Compound  Symmetry  Theory  Volume [Å³/atom]  experimental value
Ag1 O3 V1  C2/m, No. 12  PBE  59  Ag1 O3 V1 (C2/c): volume = 14.08 Å³/atom (diffraction)
Cl8 Sr2 Zr1  C2/c, No. 15  r2SCAN+rVV10  27  -
Sr4Co3RhO12  P1  r2SCAN+U  12  -
H2 Mn1 Na2 O1  Cc, No. 9  HSE06  13  -
vacancy-ordered double perovskite Rb$_{2}$TiCl$_{6}$  Fm$\bar{3}$m, No. 225  PBE  30  volume = 27.13 Å³/atom (diffraction)
Li8SnAs  P6/mmm  PBE  20  -
Si  P2/m, No. 10  PBEsol  22  Si (Fd-3m): volume = 20.02 Å³/atom (diffraction)
Ag2 O4 S1  Fddd, No. 70  LDA  13  volume = 13.40 Å³/atom (diffraction)
Cr1 Zn1  Pm$\bar{3}$m, No. 221  PBE  14  -
Cs3 F4 O5 V2  P$\bar{1}$, No. 2  r2SCAN  21  -
NaCl-type ZrAs  -  r2SCAN  20  ZrAs (P63/mmc): volume = 20.16 Å³/atom (diffraction)
As2 Cd1 Sr2  Cmc2$_{1}$, No. 36  PBE  29  volume = 28.52 Å³/atom (150 K, diffraction)
Pt2ThO6  P21/m  r2SCAN+rVV10  13  -
Cl2 Cu1 Rb1  Pa$\bar{3}$, No. 205  r2SCAN  33  -
Ga1 Hf5 Sn2  I4/mcm, No. 140  PBE  21  -
La2MgMnO6  P21/c  PBE  12  -
Br6 Cs4 Sn1  R$\bar{3}$c, No. 167  r2SCAN+rVV10  41  -
Ba3 In2 O4 S2  Amm2, No. 38  r2SCAN+rVV10  23  -
SrGd6Pd3  P63mc  r2SCAN  29  -
K1 O6 Pt2  P$\bar{3}$1m, No. 162  r2SCAN  16  -
Ac2 O13 Si2 Ti3  Pm, No. 6  r2SCAN  12  -
SrOs4B4  P42/n  PBE  13  -
F1 O3 V2  Amm2, No. 38  r2SCAN+U  10  -
Ni2 Rb1 S3  R$\bar{3}$m, No. 166  r2SCAN  21  -